intermetallic PtCu [Pm-3m, cubic] by r2SCAN meta-GGA → density of states within about 0.2 eV of the Fermi energy 0.963 states/eV per atom, Fermi velocity averaged over the Fermi surface 3.285 10⁵ m/s
WMoS2Se2 [P-6m2], +2% uniaxial strain along [1-100] by GFN1-xTB (tight binding) → strain energy per atom 3.421 meV/atom, uniaxial stress (+ tensile, − compressive) 2.957 GPa
titanium vanadium chloride TiVCl6 [P-31m, trigonal], uniaxial [0001] strain of +1.6% by PBE+D3(BJ) → density of states within about 0.2 eV of the Fermi energy 0.620 states/eV per atom, spin polarization around the Fermi energy 66.00 %, maximum atom-resolved spin moment 1.901 μB, uniaxial stress (+ tensile, − compressive) 1.078 GPa
semi-Heusler MnCuSb, constrained to the MnPtSb lattice by optB86b-vdW → magnetic moment 1.48 μB per atom
dhcp Pd [P63/mmc, hexagonal] by DFT (PBE) → mean atomic volume 15.4 Å³/atom [lab value: Pd (Fm-3m): volume 14.71 Å³/atom (diffraction)]
ordered CdS0.6Se0.4 [R3m, rhombohedral] by r2SCAN meta-GGA → formation energy -0.77 eV/atom
K2BiSbO6 [R3, rhombohedral], biaxially strained by -4.5% in the (10-10) plane by DFT (PBEsol) → mean atomic volume 15.6 Å³/atom
Pd3Pt3GeSi2 [P-6, hexagonal], constrained to the Pd3Ni3GeSi2 lattice by DFT (PBEsol) → density of states within about 0.2 eV of the Fermi energy 0.160 states/eV per atom
SiO2 [I-4, tetragonal] by DFT-LDA (remark: doubtful) → computed smallest direct gap 6.562 eV [lab value: SiO2 (P42/mnm): optical gap 8.75 eV (single crystal, 290 K, optical absorption threshold)]
Bi2Te3, sheet, +1% uniaxial strain along a shortest lattice vector by GLLB-SC → average electron effective mass 0.11 m0
intermetallic TiMo3Co8 [P-4m2, tetragonal] by DFT (PBEsol) → crystallographic density D_x 9.605 g cm⁻³, nearest-neighbor distance averaged over all atoms 2.427 angstrom, unit-cell edge length a 4.623 angstrom, c 6.529 angstrom, mean distance between the molybdenum site and the 16 closest atoms 2.737 angstrom
magnesium zinc oxide MgZn2O3 [P63mc, hexagonal] by LAK → computed smallest direct gap 2.077 eV [lab value: MgZn2O3 (alloy, P63mc): band gap 3.99 eV (film, optical transmission)]
CsPbCl2Br perovskite [P4/mmm, tetragonal], +2.4% biaxial strain parallel to (100), zero out-of-plane strain by PBEsol+D3(BJ) → strain energy per atom 7.901 meV/atom, mean in-plane stress (negative in compression) 1.439 GPa
4H-SiC [P63mc, hexagonal] by r2SCAN meta-GGA → average electron effective mass 0.34 m0 [lab value: electron mass 0.4 m_e (4H, per valley with 3 valleys, used for Richardson constant on (0001))]
WTi3C4 [R-3m], +1% biaxial strain in the (0001) plane by PET-OMat-S (machine-learned potential) → strain energy per atom 3.519 meV/atom, mean in-plane stress (negative in compression) 5.464 GPa
TiHf2VO8 [Pmmm] by DFT-LDA → formation energy -3.45 eV/atom